Computed values

| compound | symmetry | system | functional | remark | result | observed |
|---|---|---|---|---|---|---|
| PbHgSe<sub>2</sub> | - | two-dimensional structure, in-plane strain: -1.5%, biaxial | DFT-r2SCAN | doubtful | valence band maximum below the vacuum level 5.83 eV | - |
| Mn5Si3-type Zr5Si3 | P63/mcm | - | PET-OMat-S (machine-learned potential) | - | V/N 19.4 Å^3/atom | volume = 18.71 Å³/atom (diffraction) |
| GeSb2Te4 | I-4m2 | - | PET-OMat-S (machine-learned potential) | - | V/N 32.4 Å^3/atom | - |
| CaCO<sub>3</sub> | Pnma, orthorhombic | - | SevenNet-l3i5 (machine-learned potential) | - | V/N 12.9 Å^3/atom | volume = 11.36 Å³/atom (diffraction) |
| Th<sub>2</sub>CeO<sub>6</sub> | Immm, orthorhombic | +1.6% uniaxial deformation along [001], cell otherwise fixed | r2SCANh | - | calculated E<sub>g</sub> 2.95 eV | - |
| TaV<sub>2</sub>WO<sub>8</sub> | Cmm2, orthorhombic | - | DFT-PBE | not the ground state | net magnetization 0.24 μB per atom | - |
| Ca4GeN4 | P21/c | +3% biaxial strain in the (010) plane | DFT-r2SCAN | - | m<sub>e</sub>* 0.35 m₀ | - |
| RbCu<sub>4</sub>Te<sub>3</sub> | P4/mmm, tetragonal | (001) in-plane biaxial strain of +1.5% | DFT-PBEsol | - | calculated E<sub>g</sub> 0.00 eV | - |
| In<sub>7</sub>NP<sub>6</sub> | Imm2, orthorhombic | - | DFT (LDA) | - | V/N 23.5 Å^3/atom | - |
| BiFeO<sub>3</sub> | Pm-3m, cubic | - | DFT-r2SCAN | - | DOS within ~0.2 eV of E<sub>F</sub> 0.394 states/eV per atom; spin polarization P close to the Fermi level -46.83 %; maximum spin magnetic moment on a single atom 3.383 μB | BiFeO3 (rhombohedrally distorted perovskite, R3c): ordered moment = 4.11 μB (single crystal, for Fe) |
| Cs<sub>2</sub>SnI<sub>6</sub> double perovskite | - | uniaxial [001] strain of +2% | DFT-r2SCAN | - | V/N 46.4 Å^3/atom | unstrained Cs2SnI6 (Fm-3m): volume = 43.67 Å³/atom (293 K, diffraction) |
| TiSiO<sub>4</sub> | C2, monoclinic | (001) in-plane biaxial strain of +1% | DFT-PBE | doubtful | m<sub>h</sub>* (harmonic average over directions) 1.832 m₀ | - |
| Li<sub>3</sub>Mn<sub>4</sub>CoO<sub>8</sub> | C2/m, monoclinic | - | PBE+U | - | E<sub>form</sub> -2.02 eV per atom | - |
| corundum V<sub>2</sub>O<sub>3</sub> | R-3c, rhombohedral | - | DFT-PBE | - | maximum spin magnetic moment on a single atom 1.034 μB | ordered moment = 1.2 μB (for V) |
| Cr3AgN | No. 115 | - | DFT-r2SCAN | - | DOS within ~0.4 eV of E<sub>F</sub> 0.463 states/eV per atom; maximum spin magnetic moment on a single atom 2.469 μB | - |
| C15 ZrMo<sub>2</sub> | Fd-3m, cubic | - | DFT-PBEsol | - | melting point 2121 K; Poisson's ratio (Voigt–Reuss–Hill average) 0.365; polycrystalline longitudinal sound velocity 5.670 km/s; aggregate shear-wave velocity V<sub>S</sub> 2.610 km/s; Debye temperature from elastic constants 335.1 K | melting point = 1822 °C, or 2095 K, longitudinal speed of sound = 5733 m/s (C15 Laves, polycrystal, sample with 5% Mo, 0.7% porosity, ultrasonic pulse-echo), transverse speed of sound = 2762 m/s (C15 Laves, polycrystal, 0.7% porosity, sample contains 5% Mo, pulse-echo ultrasound) |